DFT results

We ran r2SCAN on CsIr$_2$As$_2$ in I4/mmm and found that its formation energy is -0.57 eV/atom.
We ran r2SCAN+rVV10 on SrSnP in P4/nmm and found that its formation energy is -0.89 eV/atom.
When Re$_4$Ga$_5$Si$_3$ in P4mm is calculated with r2SCAN, the formation energy is -0.22 eV/atom.
We ran r2SCAN+rVV10 on behoite (Be(OH)$_2$) and found that its formation energy is -1.85 eV/atom. As measured, Be(OH)2 (P212121) has a formation enthalpy of -902.5 kJ/mol (298 K).
When RbDyO2 in R-3m is calculated with r2SCAN, the formation energy is -2.98 eV/atom.
We ran r2SCAN+rVV10 on antifluorite K$_2$Se and found that its formation energy is -1.29 eV/atom. Experiment gives it a formation enthalpy of -373 kJ/mol (CaF2 structure (C1), 298 K).
When RhPb in Pm$\bar{3}$m is calculated with r2SCAN+rVV10, the formation energy is 0.07 eV/atom. Experimentally, RhPb (P6/mmm) has a formation enthalpy of -33 kJ/mol (high-temperature direct synthesis calorimetry).
We ran r2SCAN on ZnGeF6 in R-3 and found that its formation energy is -2.65 eV/atom.
When Cu7Zn4S8 in R3m is calculated with r2SCAN, the formation energy is -0.52 eV/atom.
We ran r2SCAN+rVV10 on PtBe$_5$ in F$\bar{4}$3m and found that its formation energy is -0.47 eV/atom.
We ran r2SCAN on CaSc$_3$CO$_3$ in P4/mmm and found that its formation energy is -2.65 eV/atom.
We ran r2SCAN on Li2SnO3 in C2/m and found that its formation energy is -2.06 eV/atom.
When 3R-Ta2CS2 in R-3m is calculated with r2SCAN+rVV10, the formation energy is -1.04 eV/atom.
We ran r2SCAN on Ra$_5$Sc$_4$O$_{11}$ in Cc and found that its formation energy is -3.23 eV/atom.
When Na$_4$CaMoO$_6$ in Fddd is calculated with r2SCAN, the formation energy is -2.23 eV/atom.
When LaThNi$_4$ in P4/nmm is calculated with PBEsol, the formation energy is -0.35 eV/atom.
We ran r2SCAN+rVV10 on PbVO$_3$Cl in P2$_1$/c and found that its formation energy is -2.10 eV/atom.
We ran r2SCAN on La2NiSb4 in P-4m2 and found that its formation energy is -0.94 eV/atom.
When BaGa$_2$O$_4$ in P2$_1$ is calculated with r2SCAN, the formation energy is -2.45 eV/atom.
When BaIr$_2$SiP in I4mm is calculated with r2SCAN, the formation energy is -0.96 eV/atom.
We ran r2SCAN on VMoOsRh in P2/m and found that its formation energy is -0.18 eV/atom.
When Ba$_2$Be$_3$B$_2$O$_8$ in R32 is calculated with r2SCAN, the formation energy is -2.88 eV/atom.
We ran PBE on SrLaPt in Cmcm and found that its formation energy is -0.75 eV/atom.
When rhombohedral LaGaO3 in R-3c is calculated with HSE06, the formation energy is -2.79 eV/atom.